First-principles data

Crystal; Space group; Case; Functional; Remark; Highest phonon wavenumber at q = 0 (without LO–TO splitting) [cm⁻¹]; observed
tetragonal TaHf2W3; P4/mmm, no. 123; -; hybrid DFT (HSE06); without LO-TO splitting; 172; -
Mg4GeTe3S2; Cm; on the lattice of Mg4GeSe3S2; DFT-PBEsol; without LO-TO splitting; 355; -
Mo2SnS6; P-3m1; -; r²SCAN+rVV10; without LO-TO splitting; 405; -
orthorhombic ScPtCu; Cmcm, no. 63; -; DFT-PBEsol; without LO-TO splitting; 258; -
rhombohedral CdGa4Sb4Te; R3m, no. 160; cell parameters taken from CdGa4Bi4Te; PET-OMat-S+D3(BJ) (machine-learned potential); without LO-TO splitting; 194; -
trigonal CsPbO6I; P312, no. 149; cell parameters taken from CsGeO6I; SevenNet-0 (machine-learned potential); without LO-TO splitting; 667; -
Ta2Si3C4Ge; I-4m2; -; DFT-PBEsol; without LO-TO splitting; 764; -
monoclinic K2LaYO4; P2/m, no. 10; under +2.25% shear between [010] and [001]; DFT (r2SCAN); without LO-TO splitting; 487; -
rhombohedral Ba2CuO2Br; R-3m, no. 166; -; DFT (r2SCAN); without LO-TO splitting; 651; -
chalcopyrite ZnGeAs2; I-42d; at 2 GPa; rev-vdW-DF2; without LO-TO splitting; 267; ZnGeAs2 (I-42d) at ambient pressure: highest zone-centre phonon 276 cm⁻¹ (room-temperature micro-Raman)
gamma-H4NBr; P4/nmm, no. 129; [100] axis strained by +1.5%, remaining dimensions unchanged; PET-OMAD-S+D3(BJ) (machine-learned potential); without LO-TO splitting; 3107; unstrained H4NBr (phase II, disordered cubic (CsCl type), P-43m): highest zone-centre phonon 3135 cm⁻¹ (single crystal, 300 K, F2 N-H stretch (nu3), highest Raman-active fundamental, Raman scattering)
KRbLaYTe4; P2/m; -; PET-OMat-S (machine-learned potential); without LO-TO splitting; 157; -
VNb4; C2/m; -; DFT (r2SCAN); without LO-TO splitting; 195; -
hexagonal CaIrP; P-6m2, no. 187; -; DFT (LDA); without LO-TO splitting; 393; -
rhombohedral In4AlN4Sb; R3m, no. 160; -; PET-MAD-S 1.6 (machine-learned potential); without LO-TO splitting; 755; -
trigonal WRu5N3; P3m1, no. 156; -; DFT-PBEsol; without LO-TO splitting; 515; -
ScTa2Ga4; I4/mmm; -; DFT-PBEsol; without LO-TO splitting; 278; -
tetragonal CaYPt2; P4/mmm, no. 123; -1.5% axial strain in the [001] direction; DFT-PBEsol; without LO-TO splitting; 244; -
orthorhombic SrHfO3; Cmcm, no. 63; -1% (001) biaxial strain; DFT (r2SCAN); without LO-TO splitting; 834; -
trigonal KCdSbCl6; P312, no. 149; -; optPBE-vdW; without LO-TO splitting; 240; -
InAlAsBi; P-4m2; -; DFT-PBEsol; without LO-TO splitting; 320; -
orthorhombic In4P3Sb; Amm2, no. 38; +1.5% (100) biaxial strain; DFT-PBEsol; without LO-TO splitting; 296; -
trigonal Ca2MgS3; P-3m1, no. 164; -; DFT (LDA); without LO-TO splitting; 355; -
Ge2Sn3; R3m; +3% biaxial strain in the (0001) plane; PET-OMAD-S (machine-learned potential); without LO-TO splitting; 213; -